{"formula": "ordered Cd0.5Zn0.5O", "sg": "P3m1", "case": "(0001) in-plane biaxial strain of +1.5%", "xc": "SevenNet-0+D3(BJ) (machine-learned potential)", "volume [Å³/atom]": 14.5}
{"formula": "2H-Ag", "experiment": "volume 17.81 Å³/atom (diffraction)", "xc": "DFT-PBEsol", "volume [Å³/atom]": 16.7}
{"formula": "Pt2Cu", "sg": "I4/mmm", "xc": "MACE-MPA-0 (machine-learned potential)", "volume [Å³/atom]": 14.5}
{"formula": "ScIn2AlO6", "sg": "Cm", "xc": "DFT (LDA)", "volume [Å³/atom]": 11.4}
{"formula": "BAs", "sg": "P6_3/mmc", "experiment": "BAs (F-43m): volume 13.63 Å³/atom (diffraction)", "xc": "GFN1-xTB (tight binding)", "volume [Å³/atom]": 17.1}
{"formula": "Co3Pt2Ni3", "sg": "Pm", "case": "uniaxial [010] strain of +3%", "xc": "DFT-PBEsol", "volume [Å³/atom]": 12.0}
{"formula": "CdMnS2", "sg": "P-3m1", "xc": "DFT-PBE", "remark": "not the ground state", "volume [Å³/atom]": 19.3}
{"formula": "KB12Si", "sg": "P4/mmm", "xc": "DFT-PBEsol", "volume [Å³/atom]": 10.3}
{"formula": "CdHgZn2Te4", "sg": "I-4", "case": "+0.75% uniaxial strain along [110]", "xc": "Stillinger-Weber (force field)", "volume [Å³/atom]": 31.1}
{"formula": "alpha-CsCrCl3", "case": "FM state", "experiment": "CsCrCl3 (P63mc): volume 28.38 Å³/atom (diffraction)", "xc": "DFT-PBE", "volume [Å³/atom]": 29.4}
{"formula": "WCrO6", "sg": "P4/mmm", "case": "(001) in-plane biaxial strain of -3%", "xc": "MACE-MPA-0 (machine-learned potential)", "volume [Å³/atom]": 12.9}
{"formula": "PbCd5S2Se4", "sg": "Cm", "xc": "MACE-MPA-0 (machine-learned potential)", "volume [Å³/atom]": 30.4}
{"formula": "AlCdInO4", "sg": "R3m", "xc": "MACE-MPA-0+D3(BJ) (machine-learned potential)", "volume [Å³/atom]": 12.4}
{"formula": "InP", "sg": "P6_3/mmc", "experiment": "InP (F-43m): volume 25.41 Å³/atom (diffraction)", "xc": "RPBE", "volume [Å³/atom]": 22.1}
{"formula": "ordered Ga0.5Al0.5Sb", "sg": "P3m1", "case": "(11-20) in-plane biaxial strain of -4.5%", "xc": "DFT (LDA)", "volume [Å³/atom]": 26.6}
{"formula": "CoNi3Al4", "sg": "R-3m", "xc": "EAM (force field)", "volume [Å³/atom]": 11.4}